Simulation summary

With DFT (PBEsol), we obtain for CsCl-type RuSc a volume of 15.9 Å³ per atom. Experiment gives it a volume of 16.43 Å³/atom (diffraction).

Calculations on ordered Sn₀.₂Si₀.₈C (I4̄, tetragonal) with GFN1-xTB (tight binding) yield an elastic constant C13 of 139.4 GPa, an elastic constant C33 of 303.0 GPa, an elastic constant C44 of 157.3 GPa, a Poisson's ratio (Hill average) of 0.242, a Vickers hardness (empirical estimate) of 18.16 GPa and a longitudinal speed of sound in a polycrystal of 9.208 km/s.